First-principles data

Formula  Space group  System  Method  Result  measured
BiNa6H2Br  No. 123  -  r2SCAN+rVV10  magnetic moment 0.00 μB/atom  -
B19 CdAu  -  (0 0 1) surface  r²SCAN  γ_surf 0.74 J m-2  -
Bi4Ba4Te4S7  No. 12  -  r2SCAN+rVV10  calculated density 5.87 g cm⁻³; ΔE vs. competing phases 62 meV/atom; atomisation energy per atom 3.85 eV per atom; DOS(EF) 0.09 per eV per atom  -
Al2CoCr2Si4  No. 139  -  r²SCAN  cell volume per atom 12.0 Å³ per atom  -
SnMnF8  No. 65  -  r2SCAN+rVV10  shear modulus μ 49 GPa; Young's modulus 118 GPa  -
GeH  I213  -  HSE  theoretical energy gap 3.42 eV  -
GaNaK2P2  No. 72  -  DD-r2SCANH with spin-orbit coupling  bandgap difference (lowest direct − fundamental, DD-r2SCANH) 0.06 eV  -
Cu2MgSnS4  I-42m  -  HSE  theoretical energy gap 1.58 eV  band gap = 1.6 eV
GdSiI  No. 164  -  r2SCAN+rVV10  cell volume per atom 27.8 Å³ per atom  -
manganese sulfide  No. 129  -  GGA-PBE  site magnetic moment (max.) 3.37 μ_B; magnetisation μ0M 0.00 T; ferromagnetic stabilization energy relative to the lowest competing magnetic order -308 meV per magnetic atom  MnS (α, Fm-3m): ordered moment = 5 μB (for Mn, 4.2 K)
Cu2TlS2  No. 139  spin-restricted  r²SCAN  cell volume per atom 19.2 Å³ per atom  Cu2TlS2 (I4/mmm): volume = 19.09 Å³/atom (diffraction)
lutetium hafnate  No. 40  -  r²SCAN  cell volume per atom 12.5 Å³ per atom  -